DFT results

SrIn2I4 in C2/m, (100) surface, 12.2 Å film by HSE06 → E_vac − E_CBM 2.98 eV
BaTiO3 (barium titanium oxide) in C2/m, no. 12, (001) surface, film thickness 6.0 Å by r2SCAN → E_vac − E_CBM 1.73 eV; vs observed: BaTiO3 (P4mm): electron affinity 3.82 eV
Mg2Cr2O7(110) slab in C2/m, no. 12, film thickness 14.8 Å by r²SCAN+rVV10 → E_vac − E_CBM 4.71 eV
MoTe2 (molybdenum(IV) telluride) in P-6m2, no. 187, freestanding sheet, layer count 3 by LDA (remark: doubtful) → E_vac − E_CBM 4.18 eV; vs observed: MoTe2 (P63/mmc): electron affinity 4.14 eV (film, 5.6 nm, UPS valence edge combined with the Tauc gap)
Y2S3 (yttrium sesquisulfide) in Pnma, no. 62, (010) surface, film thickness 7.7 Å by LDA → E_vac − E_CBM 4.19 eV
FrCdP in P4/nmm, (100) surface, 15.7 Å film by HSE06 → E_vac − E_CBM 2.47 eV
Cd2HgS2Se in Imm2, (010) surface, 8.4 Å film by rev-vdW-DF2 → E_vac − E_CBM 4.69 eV
Rb2SrSnTe4(001) slab in I-42m, no. 121, film thickness 8.0 Å by HSE06 → E_vac − E_CBM 4.04 eV